DFT results

Task: estimate the HSE06+D3(BJ) result for tetragonal Hf3Se2 (space group I4/mmm) (+1% axial strain in the [110] direction).
Answer: calculated band gap 0.00 eV

Task: estimate the PET-OMat-S (machine-learned potential) result for Sc3TiGa2Co6 (space group Immm).
Answer: transverse sound velocity v_t of the polycrystalline aggregate 3.037 km/s and Debye temperature Θ_D from the average sound velocity 423.3 K

Task: estimate the DFT-PBEsol result for TaNb2Mo5 (space group I4/mmm) (remark: without LO-TO splitting).
Answer: highest Γ-point phonon frequency 261 cm⁻¹

Q: What does DFT-HSE06 give for monoclinic Cs4Si2AsP3 (space group Cm)?
A: The directional harmonic mean hole mass ⟨1/m_h*⟩⁻¹ is 0.797 m_0, the modulus of rigidity (Hill average) is 9.15 GPa, the VRH-averaged elastic modulus E is 23.23 GPa, the highest zone-center phonon frequency of the computed cell is 475.7 cm⁻¹, the formation energy referenced to the Ibam phases of Cs2SiP2 and Cs2SiAs2 is 1.183 meV/atom and the Poisson's ratio (Hill) is 0.270.

Task: estimate the r²SCAN+rVV10 result for monoclinic BaSnO3 (space group C2/m) (lattice fixed to that of PbSnO3).
Answer: calculated band gap 3.08 eV
Measurements on unstrained BaSnO3 (perovskite, Pm-3m) find a band gap of 3.1 eV.

Task: estimate the DFT-PBEsol result for triclinic TaCo2 (space group P-1).
Answer: a-axis length 3.731 angstrom, cell length b 4.432 angstrom, unit-cell edge length c 5.106 angstrom, D_calc 13.38 g/cm^3, mean nearest-neighbor separation 2.508 angstrom and mean separation ⟨d⟩ between cobalt and its 12 closest neighbors 2.593 angstrom
Measurements on TaCo2 (α, MgZn2 type, P63/mmc) find a density of 12.73 g/cm³ (X-ray density, X-ray diffraction).

Task: estimate the MACE-MPA-0 (machine-learned potential) result for tetragonal CaTi2Ir2 (space group I4/mmm).
Answer: min. optical phonon freq. at Γ (imag. as negative) 91.35 cm⁻¹

Q: What does r²SCAN-L give for hexagonal YP2 (space group P6/mmm)?
A: The heat of formation is -0.71 eV per atom.

Q: What does r²SCAN+rVV10 give for NiSe6Br2 (space group P-1)?
A: The a-axis length is 4.319 angstrom, the cell length b is 7.548 angstrom, the unit-cell edge length c is 7.988 angstrom, the D_calc is 4.921 g/cm^3, the mean nearest-neighbor separation is 2.313 angstrom and the avg. NN distance (Br) is 2.318 angstrom.

Task: estimate the DFT-r2SCAN result for C15 TaV2.
Answer: cell volume per atom 14.9 A^3/atom
Experiment gives it a volume of 15.29 Å³/atom (diffraction).

Q: What does r²SCAN+D3(BJ) give for trigonal Ta2Te3Se (space group P-3m1)?
A: The heat of formation is -0.51 eV per atom.

Q: What does DFT-HSE06 give for cubic Sc2GaAl (space group Fm-3m) (remark: doubtful)?
A: The average band velocity magnitude at E_F is 3.868 10⁵ m/s.

Task: estimate the DFT-PBEsol result for chalcopyrite CuGaSe2 (space group I-42d) (at 2 GPa).
Answer: min. optical phonon freq. at Γ (imag. as negative) 60.05 cm⁻¹, lattice thermal conductivity (κ_xx + κ_yy + κ_zz)/3 at 300 K 10.71 W m-1 K-1, κ_lat ⊥ c at 300 K 10.57 W m-1 K-1, κ_L along the c axis at 300 K 10.99 W m-1 K-1 and directionally averaged lattice thermal conductivity at 300 K without isotope scattering 10.85 W m-1 K-1

Q: What does DFT (LDA) give for orthorhombic CoPdAgIn (space group Pmmm) (under +3% shear between [001] and [010]) (remark: doubtful: it relaxed to a cell whose proportions differ from the given one's by over 8%)?
A: The magnetization M is 0.21 μB/atom.

Q: What does DFT-r2SCAN give for sinoite (Si2N2O) (under biaxial strain of -1.6% in the (100) plane)?
A: The calculated lowest direct bandgap is 5.782 eV.

Q: What does DFT-PBEsol give for orthorhombic CaAl2O4 (space group Cmcm)?
A: The min. optical phonon freq. at Γ (imag. as negative) is 122.3 cm⁻¹, the average ε_∞ is 3.630 and the isotropically averaged refractive index n(λ → ∞) is 1.905.
Measurements on CaAl2O4 (P21/c) find a refractive index of 1.643 (at 589 nm).

Q: What does DFT-HSE06 give for tetragonal TiNi5Al4 (space group P4/mmm)?
A: The calculated band gap is 0.00 eV.

Q: What does AM05 give for tetragonal Cs2MgH4 (space group I4/mmm) (-0.8% axial strain in the [100] direction) (remark: without LO-TO splitting)?
A: The highest Γ-point phonon frequency is 987 cm⁻¹.

Task: estimate the DFT-PBEsol result for monoclinic MgZn3Cl8 (space group C2) (remark: doubtful).
Answer: cell volume per atom 26.9 A^3/atom

Task: estimate the M06 result for tetragonal Cs2Mg2PSb (space group P4mm).
Answer: calculated band gap 2.21 eV

Task: estimate the r²SCAN+SOC result for monoclinic Hf5Zr3S4 (space group Cm) (remark: doubtful: it includes the strain energy of another functional's geometry).
Answer: formation energy referenced to the P-3m1 phases of Zr2S and Hf2S 2.974 meV/atom

Q: What does DFT-r2SCAN give for monoclinic In2Al2N3As (space group C2) (lattice fixed to that of In2Al2N3P)?
A: The calculated lowest direct bandgap is 0.510 eV.

Task: estimate the HSEsol result for Heusler TiFe2Sn.
Answer: calculated band gap 1.52 eV

Q: What does DFT-PBEsol give for In2Ga2P3As (space group Fmm2)?
A: The cell volume per atom is 23.3 A^3/atom.

Q: What does r²SCAN+D3(BJ) give for orthorhombic RuNO2F6 (space group Cmmm) (at 6 GPa)?
A: The a-axis length is 6.610 angstrom, the unit-cell edge length c is 5.336 angstrom, the D_calc is 3.967 g/cm^3 and the mean nearest-neighbor separation is 1.632 angstrom.

Q: What does HISS give for Li5NBr2 (space group Immm) (at 4 GPa)?
A: The calculated band gap is 4.13 eV.

Task: estimate the r²SCAN+D3(BJ)-ATM result for trigonal GaSiO3 (space group P-31m).
Answer: cell volume per atom 11.4 A^3/atom

Task: estimate the DFT-r2SCAN result for trigonal CsSnSbBr6 (space group P312).
Answer: electron effective mass 0.73 m_0

Q: What does DFT-HSE06 give for cubic LiTaIrAl (space group F-43m) (under biaxial strain of +3% in the (001) plane)?
A: The calculated lowest direct bandgap is 1.797 eV.

Task: estimate the PET-OMAD-S (machine-learned potential) result for W2IrRh (space group Cmmm).
Answer: incompressibility 303 GPa

Q: What does DD-r²SCANH give for orthorhombic InAlGa2As4 (space group Amm2)?
A: The calculated lowest direct bandgap is 1.286 eV.

Q: What does DFT-PBEsol give for ZrRuFeSn (space group F-43m)?
A: The density of states within about 0.2 eV of the Fermi energy is 0.176 states/eV per atom and the average band velocity magnitude at E_F is 2.049 10⁵ m/s.